DFT results

We ran HISS+SOC on ordered Mg₀.₂Zn₀.₈S₀.₆Te₀.₄ (space group Cm, monoclinic) and found that its effective mass of electrons is 0.19 m0.

When Be₂Cd₃SSe₄ (space group Imm2, orthorhombic) is calculated with DFT (r2SCAN), the harmonic mean of the directional hole effective masses is 0.756 m0.

When Sr₂MgAg (space group R3m, rhombohedral) is calculated with DFT-PBEsol, the softest optical mode frequency at q = 0 (negative if unstable) is 68.33 cm^-1, the basal-plane ρ_e-ph at 300 K is 18.75 μΩ-cm, the c-axis ρ_e-ph at 300 K is 23.81 μΩ-cm, the electron-phonon coupling strength λ is 0.282 and the 300 K electron mean free path is 9.090 nm.

When MoRhCu₂ (space group P4/mmm, tetragonal) is calculated with hybrid DFT (HSE06) (remark: doubtful: it relaxed to a cell whose proportions differ from the given one's by over 8%), the softest optical mode frequency at q = 0 (negative if unstable) is 112.3 cm^-1.

Experimentally, TiNiO3 (R-3) has a saturation moment per atom of 0.446 μB (in a saturating field, 1.5 K, pulsed-field magnetisation). We ran B1WC on ilmenite TiNiO3 (space group R-3) (remark: not the ground state) and found that its magnetization M is 0.40 μB/atom.

We ran DFT-PBEsol on GaAlBSb3 (space group C2221) (remark: without LO-TO splitting) and found that its maximum zone-center phonon frequency (no LO-TO splitting) is 533 cm^-1.

We ran DFT-PBEsol on RuPtAgAl (space group F4̄3m, cubic) and found that its stiffness matrix element C44 is 93.75 GPa, its Poisson's ratio (Voigt–Reuss–Hill average) is 0.376, its longitudinal wave speed c_L in a polycrystal is 4.785 km/s, its transverse elastic wave velocity in the polycrystal is 2.132 km/s and its Debye characteristic temperature from elastic data is 293.1 K.

When HgSnZn2Te4 (space group I-4) is calculated with hybrid DFT (HSE06), the calculated bandgap is 0.46 eV.